Computed values

## Hg2SeS [P-4m2]
r²SCAN results
ρ_calc: 7.67 g/cm3
energy relative to competing phases: 24 meV atom⁻¹
atomization energy per atom: 1.82 eV/atom
density of states at the Fermi energy: 0.01 per eV per atom

## β-TaON
HSE06, of the electrons alone, at long wavelengths results
n: 2.672
refractive index anisotropy (Δn): 0.245

## Pd3MnO6 [#65]
r2SCAN+U results
largest site-resolved magnetic moment: 4.20 μ_B
saturation magnetization: 0.00 T
ferromagnetic stabilization energy relative to the lowest competing magnetic order: -30 meV per magnetic atom

## Sc2SbS [#166], (10-14)-oriented surface
r²SCAN results
r2SCAN-calculated energy of nondissociative adsorption of NH3: -1.03 eV

## LiTl3O2 [C2/m], (100) surface
band alignment in G0W0 (on r2SCAN's bands) results
remark: about 0.5 eV less on a face of like energy
G₀W₀ CBO vs. GaAs at the lowest-energy facet: 0.24 eV

## Nb2O3 [C2/c], interstitial Zn
r²SCAN results
binding energy of an extra zinc atom to the host lattice: -3.83 eV
insertion voltage V_ins (one Zn atom added): -1.92 V
change in cell volume induced by one extra zinc atom: 12.9 Å3
change in total magnetic moment of the cell on adding one Zn atom: 0.00 μ_B

## HgCu2GeSeS3 [#8], (010)-oriented surface
the study of adsorption in HSE06+D4 (starting from r2SCAN's structures) results
ΔE_ads(CO) at the HSE06-D4 level: -0.82 eV

## Pd5Al2Si [Pbam]
r²SCAN results
volume per atom: 14 Å3/atom

## RhLa [#63]
r²SCAN results
volume per atom: 24 Å3/atom

## Ni2Dy5Sb [#140]
r2SCAN+rVV10 results
bulk modulus B0: 71 GPa

## GaPSe2S2 [#14]
r2SCAN+rVV10 results
volume per atom: 25 Å3/atom

## V6AlSn [Pm-3]
r²SCAN results
ρ_calc: 6.22 g/cm3
energy relative to competing phases: 59 meV atom⁻¹
atomization energy per atom: 4.51 eV/atom
density of states at the Fermi energy: 0.81 per eV per atom

## Sn3Zr5 [#193]
RPBE results
energy of hydrogen adsorption with the revised Perdew–Burke–Ernzerhof (RPBE) functional: -1.356 eV

## GaTi6C4 [#59]
r²SCAN results
total magnetic moment per atom: 0.0 μB/atom

## SrLaInO4 [Pnma], (111) surface
r²SCAN results
surface energy σ: 1.0 J/m²

## Si2Se [Cmcm]
r2SCAN+D4 results
shear modulus μ: 26 GPa
elastic modulus: 63 GPa

## SmNaSe2 [#166]
r2SCAN+rVV10 results
remark: 4f levels left out
theoretical VBM–CBM gap: 2.1 eV

## Zr3Rh7Si4 [C2/m]
r²SCAN results
ρ_calc: 8.68 g/cm3
energy relative to competing phases: -9 meV atom⁻¹
atomization energy per atom: 6.33 eV/atom
density of states at the Fermi energy: 0.47 per eV per atom

## In4La9 [#87]
r²SCAN results
ρ_calc: 6.40 g/cm3
energy relative to competing phases: 23 meV atom⁻¹
atomization energy per atom: 3.90 eV/atom
density of states at the Fermi energy: 1.11 per eV per atom

## In3Pd7 [#12]
r²SCAN results
bulk modulus B0: 153 GPa

## TaSi15B8P8 [#5], (100)-oriented surface
r²SCAN results
surface energy σ: 1.5 J/m²

## ZrGd2O5 [#62], (110)-oriented surface
r²SCAN results
surface energy σ: 1.0 J/m²

## Al7Ge8SbO28 [#1], gap: HSE06, wavelength: 589, thickness: 500
r2SCAN with independent particles and HSE06's gap, at 589 nm results
index of refraction at λ = 589 nm (if hν is below the direct bandgap): 1.77
birefringence at 589 nm (if below the direct band gap): 0.045

## Heusler GaFeCo2
r²SCAN results
largest site-resolved magnetic moment: 2.95 μ_B
saturation magnetization: 1.32 T
absolute value of the spin polarization at EF: 6 %
observed: saturation moment per atom = 1.292 μB